monoclinic Hf1 S2 Se2 Sn1 in #10 by PBE+D3(BJ) => volume 24 Å³ per atom
cubic Ni6 O8 Tl1 Y1 in #200 by PBE+U => lattice constant a 5.678 Å
BaAl2ZrO6 in P21/m, at 1.5 GPa by HSE06@PBE => computed band gap 4.1 eV
monoclinic C1 Si7 in #8, +0.75% biaxial strain in the (001) plane by DFT (PBEsol) => longest distance from C to its first shell of neighbours 2.093 Å, strain normal to the (001) plane -0.542 %
tetragonal Co3 Mo1 Ru3 Ti1 in #99 by DFT (PBEsol) => formation energy -0.1 eV per atom
trigonal Hf1 Mo1 P2 in #164 by MACE-MPA-0 (machine-learned potential) => volume 16 Å³ per atom
CsSn4As3 in P4/mmm by PET-MAD-S 1.6 (machine-learned potential) (remark: doubtful: it relaxed to a cell whose proportions differ from the given one's by over 8%) => lowest optical phonon at the zone centre (negative if imaginary) -64.10 cm⁻¹
Au2ZnHfS4 in I-42m by hybrid DFT (HSE06) => computed smallest direct gap 2.143 eV
NiAgCu2In2 in P-6m2, at 4.5 GPa by rVV10 => density of states within about 0.2 eV of the Fermi level 0.313 states/eV per atom
rhombohedral C1 Si1 in #166 by PET-OMat-S (machine-learned potential) => elastic constant C44 130.9 GPa, Poisson's ratio (Hill average) 0.096, longitudinal speed of sound in a polycrystal 11.97 km/s, transverse speed of sound in a polycrystal 8.004 km/s, elastic Debye temperature 1167 K [lab value: C1 Si1 (P63mc): transverse speed of sound 7.64 km/s (ceramic, pressureless sintered Enhanced Hexoloy, residual porosity, density 3.156 g/cm3, ultrasonic); C1 Si1 (phase not stated): Poisson's ratio 0.14 (ceramic grade C1 Si1-3), longitudinal speed of sound 11.99 km/s (ceramic, armour-grade tile, density 3.152 g/cm3, ultrasonic), Debye temperature 1200 K (298 K)]
trigonal Bi2 Ge1 Sb2 Te7 in #156, -2.4% biaxial strain in the (0001) plane by LAK => computed band gap 0.2 eV
orthorhombic Cd1 O3 Ti1 in #74, on the lattice of ZnTiO3 by PBEsol+U => mean electron effective mass 0.79 electron masses
tetragonal Bi1 Cd4 O4 Y1 in #123 by PET-OMat-S (machine-learned potential) => elastic constant C44 27.75 GPa
tetragonal Ba1 O6 Pb1 Zr2 in #107, +1.6% biaxial strain in the (001) plane, other dimensions held by DFT (PBEsol) => mean distance to the nearest neighbour 2.198 Å, shortest distance from O to its first shell of neighbours 2.019 Å, longest distance from O to its first shell of neighbours 2.190 Å
MnCoPt3Ni3 in P-4m2 by DFT (PBEsol) => formation energy -0.1 eV per atom
tetragonal Dy1 Nb1 S4 in #119 by DFT (PBEsol) => lattice constant a 5.009 Å, lattice constant c 11.18 Å, density 4.542 g/cm³, mean distance to the nearest neighbour 2.455 Å, shortest distance from Dy to its first shell of neighbours 2.536 Å, longest distance from Dy to its first shell of neighbours 2.725 Å
O1 Pb1, 2D sheet, -2% biaxial strain in its plane by HSE06@PBE => computed band gap 3.7 eV
C15 ZrZn<sub>2</sub> in #227 by DFT (r2SCAN) => volume 16 Å³ per atom [lab value: volume 16.86 Å³/atom (diffraction)]
cubic ordered In<sub>0.75</sub>Ga<sub>0.25</sub>Sb in #215 by DFT (PBE) (remark: without LO-TO splitting) => highest zone-center phonon frequency 184 cm⁻¹
orthorhombic ordered CsBaCl<sub>1.5</sub>Br<sub>1.5</sub> in #25 by optB88-vdW (remark: doubtful) => hole mass (harmonic mean over directions) 2.336 m_e
SnSe2, sheet, +1% biaxial strain in its plane by SevenNet-0 (machine-learned potential) => energy relative to the unstrained cell 1.446 meV/atom, mean in-plane stress, positive in tension 0.522 N/m
tetragonal Co2 Cu1 in #123, on the lattice of Ga2Cu by DFT (PBE) => net magnetic moment 1.3 μB per atom
tetragonal La2 O6 Pb1 Ti1 in #123 by MACE-MPA-0 (machine-learned potential) => lowest optical phonon at the zone centre (negative if imaginary) -246.5 cm⁻¹
rhombohedral Co1 Fe2 Ni1 in #160 by PET-OMat-S (machine-learned potential) (remark: without LO-TO splitting) => highest zone-center phonon frequency 295 cm⁻¹
monoclinic Mg1 O6 V2 in #12, at 8 GPa by DFT (PBEsol) => density 4.015 g/cm³, mean distance to the nearest neighbour 1.740 Å, shortest distance from V to its first shell of neighbours 1.672 Å, longest distance from V to its first shell of neighbours 2.098 Å, change in volume -22.39 %
monoclinic ordered TiSi<sub>0.625</sub>Ge<sub>0.375</sub> in #6 by LAK => density of states within about 0.4 eV of the Fermi level 0.637 states/eV per atom
monoclinic C2 Cu1 Li3 O6 in #12, at 12 GPa by PET-OMAD-S (machine-learned potential) => volume 8 Å³ per atom
trigonal Cd4 Hg2 S5 Se1 in #156 by DFT (r2SCAN) => volume 26 Å³ per atom
rhombohedral Bi2 Te3 in #166, -1.5% biaxial strain in the (0001) plane by optB86b-vdW => hole mass (harmonic mean over directions) 0.059 m_e [lab value: unstrained Bi2 Te3 (R-3m): hole mass 0.2 m_e (300 K)]
Pb2ZrTiO6 in P4mm by DFT (r2SCAN) => computed smallest direct gap 3.352 eV
Al2 Mg1 S4, 2D sheet by DFT (PBEsol) => computed smallest direct gap 2.134 eV
Fe2Co3PtNi6 in Pm, -2% biaxial strain in the (010) plane by optB88-vdW => density of states within about 0.4 eV of the Fermi level 1.069 states/eV per atom, spin polarisation near the Fermi level -47.91 %, largest spin moment on one atom 2.754 μB